First-principles data

Calculations on C6Br6 (P21/c) with rVV10 yield a calculated minimum vertical band gap of 2.148 eV.
Calculations on monoclinic C4H3BrN2 (P2_1/c) (at 3 GPa) with DD-r2SCANH yield a calculated minimum vertical band gap of 5.452 eV.
Calculations on rhombohedral BeZn5S4Te2 (R3) with GW (G0W0 from r2SCAN) yield a calculated minimum vertical band gap of 2.476 eV and an optical transition energy (median) of 6.788 eV.
Calculations on Sn2As2Te5 (P-3m1) (-1.5% biaxial strain in the (0001) plane) with rev-vdW-DF2 yield a calculated minimum vertical band gap of 0.213 eV.
Calculations on trigonal SiBi4Te7 (P-3m1) (-1.5% biaxial strain in the (0001) plane) with r2SCAN+rVV10 yield a calculated minimum vertical band gap of 0.851 eV.
With HSE06+D3(BJ), we obtain for monoclinic Zr3SSe5 (Cm) a calculated minimum vertical band gap of 1.263 eV.
Calculations on rhombohedral GaBPAs (R3m) with HSE06 yield a calculated minimum vertical band gap of 2.031 eV.
Calculations on triclinic C10H8Br2Cl2N2Pt (P-1) (at 1 GPa) with r2SCANh yield a calculated minimum vertical band gap of 3.002 eV.
Calculations on monoclinic InGaAlSb3 (Cm) (+3% uniaxial strain along [001], other dimensions held) with HSE06 yield a calculated minimum vertical band gap of 0.760 eV, an E_strained − E_unstrained of 6.758 meV atom⁻¹ and a uniaxial stress (tension positive) of 2.302 GPa.
Calculations on orthorhombic magnesium orthostannate (Mg2SnO4) (Cmc2_1) with evGW0@PBEsol yield a calculated minimum vertical band gap of 4.996 eV.
With HSE06, we obtain for trigonal LaScAg2Cd2As4 (P3m1) a calculated minimum vertical band gap of 1.020 eV.
With TASK, we obtain for trigonal In6P3AsSb2 (P3m1) (remark: doubtful: the gap is so narrow that the bands may be crossed or inverted) a calculated minimum vertical band gap of 0.035 eV.
Calculations on monoclinic C10H10Br4N2Pt (C2/m) (+3% shear strain between [001] and [010]) with HSE06+D3 yield a calculated minimum vertical band gap of 1.782 eV, an E_strained − E_unstrained of -0.056 meV atom⁻¹ and a tangential stress of 0.010 GPa.
Calculations on face-centered cubic argon (+1.6% biaxial strain in the (111) plane) with HSE06+D3 yield a calculated minimum vertical band gap of 10.16 eV, an E_strained − E_unstrained of -0.424 meV atom⁻¹ and an average in-plane normal stress (+ tensile, − compressive) of 0.068 GPa. As measured, unstrained Ar (Fm-3m) has a band gap of 14.2 eV (exciton series limit in absorption and reflection).
Calculations on YAl3N4 (R3m) with LDA yield a calculated minimum vertical band gap of 2.740 eV.
Calculations on cinnabar mercury telluride with PBE0@PBE yield a calculated minimum vertical band gap of 1.866 eV. In the lab, HgTe (F-43m) shows a band gap of 0 eV (a semimetal, at an unstated temperature).
Calculations on Ba2AgCuTe2F2 (P-4m2) with LDA yield a calculated minimum vertical band gap of 1.282 eV.
With WC, we obtain for orthorhombic Mg3TeSe2 (Immm) a calculated minimum vertical band gap of 0.899 eV.
With HSE06, we obtain for M-type lutetium tantalate (-1% biaxial strain in the (001) plane) a calculated minimum vertical band gap of 5.746 eV, a reciprocal of the direction-averaged inverse hole effective mass of 1.693 m₀, an E_strained − E_unstrained of 2.154 meV atom⁻¹ and an average in-plane normal stress (+ tensile, − compressive) of -2.853 GPa.
With HSE06, we obtain for trigonal zirconium molybdate (ZrMo2O8) (P-3m1) (+1% uniaxial strain along [11-20]) (remark: doubtful: the cells may differ in a second way, such as a distortion that only some of them made, so their differences needn't come from the stated change) a calculated minimum vertical band gap of 4.477 eV.
With HSE06, we obtain for tetragonal Sn2SiGeO8 (I-4m2) a calculated minimum vertical band gap of 3.683 eV and a reciprocal of the direction-averaged inverse hole effective mass of 3.034 m₀.
With evGW0@r2SCAN, we obtain for rhombohedral Sc3IrO6 (R-3) a calculated minimum vertical band gap of 4.214 eV.
Calculations on A-type Y2O3 (P-3m1) with r2SCAN yield a calculated minimum vertical band gap of 5.165 eV. In the lab, Y2O3 (Ia-3) shows a band gap of 5.5 eV.
With evGW@r2SCAN, we obtain for Mo2SSe2Te (P3m1) (+2% biaxial strain in the (0001) plane) a calculated minimum vertical band gap of 0.925 eV.